HSE06+D3(BJ) run on Sc2Bi3SbTe9 [Cm], Zr substituting for Bi (site 1 of 3), 11.1% Zr (remark: doubtful) finished: calculated widest gap near the Fermi level = 0.848 eV
r²SCAN+D4 run on ordered Cd0.75Zn0.25S [No. 156], As substitutional on S (site 5 of 8), 1-in-24 replacement finished: calculated widest gap near the Fermi level = 0.961 eV, calculated gap between filled and empty levels = 0.093 eV
BEEF-vdW run on Ag2CdSiSe4 [No. 121], Cu substitutional on Cd, 1-in-4 replacement (remark: doubtful: the moment doesn't fit the electron count, so bands are partly filled on this k-mesh) finished: calculated widest gap near the Fermi level = 0.297 eV, calculated gap between filled and empty levels = 0.000 eV
HSE06 hybrid DFT run on Li2MnF5 [C2/c], neutral Li interstitial, 32-atom cell finished: calculated widest gap near the Fermi level = 2.562 eV, calculated gap between filled and empty levels = 2.562 eV, net spin moment of the cell = 1 μB, largest spin moment on one atom = 4.355 μB
DFT-LDA run on CdHgC4N4S4 [P1] finished: calculated widest gap near the Fermi level = 2.686 eV, calculated gap between filled and empty levels = 2.686 eV; vs measured: CdHgC4N4S4 (I-4): band gap = 3.27 eV
TPSS run on Na2PbGeSe4 [No. 8], neutral Pb antisite on the Se site (site 2 of 3), 32-atom simulation cell finished: calculated widest gap near the Fermi level = 0.470 eV, calculated gap between filled and empty levels = 0.470 eV
GW (G0W0 from HSE06) run on B6P5Sb [No. 8], neutral Sb antisite on the P site (site 4 of 5), 48-atom simulation cell finished: calculated widest gap near the Fermi level = 1.255 eV, calculated gap between filled and empty levels = 1.255 eV
HSE06 hybrid DFT run on Cd3HgZn2S6 [No. 156], In substitutional on Cd (site 1 of 3), 1-in-12 replacement finished: calculated widest gap near the Fermi level = 1.326 eV, calculated gap between filled and empty levels = 0.000 eV
r²SCAN+D3(BJ)-ATM run on LiBr [F-43m], I substituting for Br, 1 in 27 finished: calculated widest gap near the Fermi level = 5.363 eV, calculated gap between filled and empty levels = 5.363 eV; vs measured: undoped LiBr (Fm-3m): band gap = 7.9 eV
HSE06 hybrid DFT run on ZrSn2PtS8 [No. 12], Bi substitutional on Sn, 1-in-4 replacement finished: calculated widest gap near the Fermi level = 0.327 eV, calculated gap between filled and empty levels = 0.000 eV
HSE06+D3(BJ) run on AlBrI2 [No. 8], neutral interstitial Al, 36-atom simulation cell finished: calculated widest gap near the Fermi level = 1.458 eV, calculated gap between filled and empty levels = 0.838 eV, net spin moment of the cell = 1 μB, largest spin moment on one atom = 0.117 μB
HSE06 hybrid DFT run on LaNbO4 [I41/a], Ta substituting for Nb, 1 in 8 finished: calculated widest gap near the Fermi level = 5.793 eV, calculated gap between filled and empty levels = 5.793 eV; vs measured: undoped LaNbO4 (monoclinic fergusonite, C2/c): band gap = 4.35 eV (powder, UV-vis diffuse reflectance)
GFN1-xTB (tight binding) run on ST12 germanium finished: calculated widest gap near the Fermi level = 0.836 eV, calculated gap between filled and empty levels = 0.836 eV
WC run on ordered Ba0.5Sr0.5CuSF [No. 99], neutral S vacancy (site 2 of 2), 32-atom simulation cell finished: calculated widest gap near the Fermi level = 1.690 eV, calculated gap between filled and empty levels = 1.690 eV
HSE06+D3(BJ) run on CdZnI4 [P-4m2], Li substituting for Zn, 1 in 4 finished: calculated widest gap near the Fermi level = 3.249 eV, calculated gap between filled and empty levels = 0.000 eV
DD-RSH-CAM run on La2YLuO6 [P21/c], neutral O vacancy (site 3 of 3), 40-atom cell finished: calculated widest gap near the Fermi level = 4.161 eV, calculated gap between filled and empty levels = 2.854 eV